Simulation summary

PBE run on Al2ZnS4, nanosheet finished: E_vac − E_VBM = 5.03 eV
B3PW91 run on ordered CdSe0.5Te0.5 (space group P-4m2, No. 115) finished: calculated band gap = 1.39 eV
PBEsol run on CuNaS (space group P4/nmm, No. 129), (001) biaxial strain, ε = +1% finished: volume per atom = 16.6 A^3/atom
PBE run on Cd2ScKF8 (space group Cm, No. 8), +0.75% uniaxial deformation along [010] finished: volume per atom = 19.5 A^3/atom
PBEsol run on Al2YN3 (space group P3m1, No. 156) finished: lowest optical phonon frequency at Γ (imaginary shown as negative) = 76.49 cm-1, relative permittivity εr (electronic contribution, averaged over directions) = 6.156, directionally averaged long-wavelength refractive index = 2.481, ne − no = -0.163
PBEsol+D3(BJ) run on 3R-WS2 (space group R3m, No. 160), (0001) biaxial strain, ε = -1.5% finished: hole conductivity effective mass (directional harmonic mean) = 0.603 m₀, ΔE vs. the undeformed cell = 7.766 meV per atom, mean biaxial stress (tension positive) = -5.166 GPa; vs experimental value: WS2 (single-layer 2H, P63/mmc): hole mass = 0.45 m_e (monolayer, doped, 85 K, ARPES)
MACE-MPA-0 (machine-learned potential) run on ordered Ga0.2Al0.8As (space group Cm, No. 8) finished: formation energy = -0.46 eV per atom
rSCAN run on ScGa2AlO6 (space group P4/mmm), at 9 GPa finished: density of states within about 0.2 eV of the Fermi energy = 0.485 states/eV per atom